Computed values

When Al2BaO4 (P63) is measured, the optical gap is 6.5 eV (roughly, at 10 K, by ultraviolet excitation spectroscopy, on a powder). At the DFT-HSE06 level, Al2BaO4 in P6_322 (-2.4% biaxial strain in the (0001) plane) shows a theoretical band gap of 5.81 eV.